* Sc2SeTe2 (R-3m): DFT-LDA lowest optical phonon at the zone centre (negative if imaginary) 61.36 cm⁻¹
* Cd2WMoO8 (P2), +1.2% uniaxial strain along [001]: PBE+rVV10L (remark: doubtful: the k-points may have missed a band edge, or a crossing of bands) mean electron mass 1.53 m_e
* Ag3TlSe2 (C2/m), (001) plane strained biaxially by -2.4%: DFT (PBE) energy relative to the unstrained cell 4.248 meV/atom, mean in-plane stress, positive in tension -1.192 GPa
* H3AlO3 (P2_12_12_1): HSE06@PBE calculated smallest direct gap 7.532 eV
* TiWO5 (Pmc21), +2.25% shear strain between [001] and [010]: TPSS (remark: doubtful: the cell may not be fully relaxed) mean electron mass 1.02 m_e
* Hg4CdS5 (I-4m2): DFT (PBE) elastic constant C44 24.20 GPa, Poisson's ratio (Hill average) 0.358, longitudinal speed of sound in a polycrystal 3.294 km/s, transverse speed of sound in a polycrystal 1.547 km/s, elastic Debye temperature 173.2 K
* Ga4SbP4As (R3m): GFN1-xTB (tight binding) volume 23.7 Å³/atom
* Al16Mn7Zr6 (Fm-3m): DFT (PBE) net moment 0.60 μB/atom
* Ta2ScLuO8 (P2), (001) plane strained biaxially by +0.8%: DFT (PBE) energy relative to the unstrained cell 1.183 meV/atom, mean in-plane stress, positive in tension 2.151 GPa
* ZnHgSeTe (R3m), ε_[0001] = -2%, uniaxial: DFT (PBE) (remark: without LO-TO splitting) top optical phonon 200 cm-1
* Ti7HfSi7Ge (Pm), at 3 GPa: r2SCAN meta-GGA volume 14.9 Å³/atom
* NaCd4As3 (R-3m): r2SCAN meta-GGA density 5.894 g/cm³, mean distance to the nearest neighbour 2.742 Å, lattice constant a 4.474 Å, lattice constant c 34.00 Å, mean distance from the Na site to its 12 nearest neighbours 3.351 Å; vs experimental value: a = 4.455, c = 33.681 Å (200 K, diffraction)
* ScInN2 (R-3m): r2SCAN meta-GGA (remark: doubtful: it includes the strain energy of another functional's geometry) energy of formation -1.03 eV/atom
* Ti3HfSi4 (Pmn2_1), 40% unlike-species pairs, Pmn21 ordering: MACE-MPA-0 (machine-learned potential) volume 15.4 Å³/atom
* SrAlSn (P-6m2): BLYP density of states within about 0.2 eV of the Fermi level 0.390 states/eV per atom, mean Fermi velocity 6.378 10⁵ m/s
* SnZnAsSb (R3m), ε_[1-100] = +2%, uniaxial: DFT (PBEsol) volume 28.0 Å³/atom